{"formula": "CoNiSi4", "sg": "P4/nmm, no. 129", "case": "superlattice period 2 + 2", "xc": "DFT (PBE)", "density [g/cm³]": 4.886, "mean distance to the nearest neighbour [Å]": 2.313, "lattice constant a [Å]": 3.799, "lattice constant c [Å]": 10.83, "mean distance from Ni to its 8 nearest neighbours [Å]": 2.346, "mean distance from Co to its 8 nearest neighbours [Å]": 2.320}
{"formula": "CuAlO2", "sg": "P3m1, no. 156", "xc": "DFT (PBE)", "density [g/cm³]": 4.441, "mean distance to the nearest neighbour [Å]": 1.837, "lattice constant a [Å]": 3.077, "lattice constant c [Å]": 5.587, "mean distance from Al to its 4 nearest neighbours [Å]": 1.828, "measured": "CuAlO2 (delafossite, R-3m): density 5.06 g/cm³"}
{"formula": "TiSnO4", "sg": "Cmmm", "case": "1 + 1 superlattice", "xc": "DFT (PBEsol)", "density [g/cm³]": 5.651, "mean distance to the nearest neighbour [Å]": 1.980, "lattice constant a [Å]": 6.633, "lattice constant b [Å]": 6.653, "lattice constant c [Å]": 3.071, "mean distance from Ti to its 6 nearest neighbours [Å]": 1.969}
{"formula": "ThNCl", "sg": "P4/nmm, no. 129", "xc": "DFT (r2SCAN)", "density [g/cm³]": 7.977, "mean distance to the nearest neighbour [Å]": 2.636, "lattice constant a [Å]": 4.089, "lattice constant c [Å]": 7.010, "mean distance from Cl to its 18 nearest neighbours [Å]": 3.511, "measured": "a = 4.097, c = 6.895 Å"}
{"formula": "InAlN2", "sg": "Pmn2_1, no. 31", "xc": "DFT (PBE)", "density [g/cm³]": 5.391, "mean distance to the nearest neighbour [Å]": 1.962, "lattice constant a [Å]": 3.323, "lattice constant b [Å]": 5.899, "lattice constant c [Å]": 5.337, "mean distance from In to its 4 nearest neighbours [Å]": 2.161}
{"formula": "ZrTiSi2", "sg": "P2_1/m, no. 11", "case": "superlattice period 2 + 2", "xc": "DFT (PBEsol)", "density [g/cm³]": 5.068, "mean distance to the nearest neighbour [Å]": 2.529, "lattice constant a [Å]": 5.140, "lattice constant b [Å]": 3.695, "lattice constant c [Å]": 6.738, "β of the conventional cell [°]": 91.25}
{"formula": "Al2AsP", "sg": "R3m, no. 160", "xc": "DFT (LDA)", "density [g/cm³]": 3.118, "mean distance to the nearest neighbour [Å]": 2.380, "lattice constant a [Å]": 3.919, "lattice constant c [Å]": 19.20, "mean distance from P to its 4 nearest neighbours [Å]": 2.377}
{"formula": "TiNbCuRuAl4", "sg": "P-4m2, no. 115", "case": "superlattice period 2 + 2", "xc": "DFT (PBE)", "density [g/cm³]": 5.645, "mean distance to the nearest neighbour [Å]": 2.729, "lattice constant a [Å]": 3.884, "lattice constant c [Å]": 16.11, "mean distance from Ru to its 12 nearest neighbours [Å]": 2.761, "mean distance from Cu to its 12 nearest neighbours [Å]": 2.803}